First-principles data

formula	space group	system	experiment	method	volume [Å³/atom]
SnGeSeTe	Amm2	-1.5% biaxial strain in the (001) plane	-	PBEsol	25
TiZr2VN4	P4mm	-	-	PBE	11
PtOS	P3m1	-	-	rev-vdW-DF2	14
FeCdSb2S2	Pm	-	-	LDA	20
zinc blende BiGa	-	-	-	PBEsol	32
HfTaTi$_{2}$Si$_{4}$	Pmmm, orthorhombic	+2% (001) biaxial strain	-	PBEsol	15
ordered Sc$_{0.4}$In$_{0.4}$Ga$_{0.2}$N	R3m, rhombohedral	+1.5% (0001) biaxial strain	-	PET-OMat-S+D3(BJ) (machine-learned potential)	12
Ru2CTe	Pmn21	-0.8% biaxial strain in the (001) plane	-	PET-OMAD-S (machine-learned potential)	15
Si-XII	-	+2% (0001) biaxial strain	unstrained Si (Fd-3m): volume 20.02 Å³/atom (diffraction)	PET-MAD-S 1.6 (machine-learned potential)	19
ordered In$_{0.2}$Ga$_{0.4}$Al$_{0.4}$As	Imm2, orthorhombic	-	-	PBE	25
tiemannite (HgSe)	-	-	volume 28.15 Å³/atom (diffraction)	SevenNet-0 (machine-learned potential)	31
ordered ZnS$_{0.6}$Se$_{0.4}$	R3m, rhombohedral	-	-	PET-MAD-S 1.6 (machine-learned potential)	21
TiSiO$_{4}$	F$\bar{4}$3m, cubic	-	-	SCAN	21
HfZrSe4	C2/m	+1% biaxial strain in the (100) plane	-	r²SCAN+rVV10	26
Cd$_{4}$CuAs$_{3}$	P$\bar{6}$m2, hexagonal	-	-	PBEsol	21
AlLaO$_{3}$	P3m1, trigonal	-	AlLaO3 (Pm-3m): volume 11.11 Å³/atom (diffraction)	PBE	14
B$_{2}$Te$_{5}$	I4/m, tetragonal	-	-	PBEsol	25
Ni$_{3}$VSi$_{4}$	Pm, monoclinic	-	-	PBEsol	12
perovskite VSrO$_{3}$	-	spin-polarized, FM	VSrO3 (Pm-3m): volume 11.33 Å³/atom (diffraction)	LDA	11
ordered In$_{0.75}$Ga$_{0.25}$P	Cm, monoclinic	-	-	PBEsol	24
zinc blende GaP	F$\bar{4}$3m, cubic	external pressure of 4 GPa	GaP (F-43m) at ambient pressure: volume 20.24 Å³/atom (diffraction)	GFN1-xTB (tight binding)	21
ordered Hg$_{0.5}$Zn$_{0.5}$S$_{0.625}$Se$_{0.375}$	Cm, monoclinic	uniaxial strain ε = +3% along [100]	-	WC	23
FeCrO$_{3}$	R$\bar{3}$, rhombohedral	uniaxial strain ε = +1.2% along [0001]	-	MACE-MPA-0 (machine-learned potential)	11
Sn$_{2}$Si	Imma, orthorhombic	-	-	vdW-DF	33
orthorhombic SiS2	Ibam	+1.6% biaxial strain in the (001) plane	unstrained SiS2 (Ibam): volume 24.65 Å³/atom (diffraction)	PBE+D3(BJ)	25
K3GaF6	Fm-3m	-	volume 16.26 Å³/atom (diffraction)	PET-OMat-S (machine-learned potential)	17
NiCoSi$_{4}$	P4/mmm, tetragonal	uniaxial strain ε = +0.75% along [001]	-	PBE	13
B2 CoAl	Pm-3m	at 1.5 GPa	-	MEAM (force field)	12
NbTaN2	Imm2	-	-	PET-MAD-S 1.6 (machine-learned potential)	11
Co$_{2}$Fe$_{3}$V$_{3}$	P$\bar{4}$m2, tetragonal	+1% (001) biaxial strain	-	LDA	11
BiCu$_{2}$Ag	F$\bar{4}$3m, cubic	-	-	PBEsol	17
Ir$_{2}$MnCa$_{7}$O$_{12}$	R32, rhombohedral	-	-	PBE+U	13